With WC, we obtain for HgInSbSe (R3m) a calculated band gap of 0.00 eV.
Calculations on BaAl2PbO6 (R-3) with N12 yield a CBM effective mass of 0.56 mₑ.
With HSE06+D3, we obtain for C5H9NSe3S (P1) a CBM effective mass of 1.75 mₑ.
With MVS, we obtain for NpSbSe (P4/nmm) a near-Fermi-level density of states (DOS, window half-width ≈ 0.2 eV) of 1.470 states/eV per atom, a spin polarization P close to the Fermi level of 63.23 % and a maximum local spin moment of 1.929 Bohr magnetons.
Calculations on MgCd3Se4 (P21/m) with r2SCAN meta-GGA yield a V/N of 22.4 A^3/atom.
Calculations on Cs6OSe2 (P-3m1) with r2SCAN meta-GGA yield a V/N of 38.9 A^3/atom.
Calculations on MnGaGe (P4/nmm) (alternating spin-up and spin-down (110) planes) with DFT (PBEsol) yield a near-Fermi-level density of states (DOS, window half-width ≈ 0.4 eV) of 0.714 states/eV per atom, a maximum local spin moment of 1.497 Bohr magnetons and an energy difference ΔE with respect to the ferromagnetically initialised state of 61.21 meV per Mn atom. Experimentally, MnGaGe (Cu2Sb type, P4/nmm) has an ordered moment of 1.66 μB (for Mn, M(I) site).
Calculations on Ca2Au4GaGe3 (P-4m2) (at p = 8 GPa) with AM05 (remark: doubtful: the average over energy may be far from the value at the Fermi level itself, and can even change the other way) yield a near-Fermi-level density of states (DOS, window half-width ≈ 0.2 eV) of 0.353 states/eV per atom.
Calculations on NiTi (P-3) (-1% uniaxial strain along [0001]) with HSE06 hybrid DFT (remark: doubtful: the cell may not be fully relaxed) yield a V/N of 13.3 A^3/atom. In experiments on unstrained NiTi (P-3), the volume is 13.66 Å³/atom (diffraction).
With SevenNet-l3i5 (machine-learned potential), we obtain for Mo2Co5Rh (Amm2) a V/N of 12.2 A^3/atom.
With TM, we obtain for Cu3Au-type PtNi3 a net spin moment of 0.64 μB/atom. As measured, PtNi3 (Pm-3m) has a saturation moment per atom of 0.415 μB (Cu3Au type, 0 K, ordered state).
Calculations on ZnY2GeN4 (I-42m) with DFT (PBEsol) yield a lowest zone-center optical phonon frequency (negative if imaginary) of 142.3 cm⁻¹, a one-third of the trace of the high-frequency dielectric tensor of 7.041 and a polarization-averaged long-wavelength refractive index of 2.654.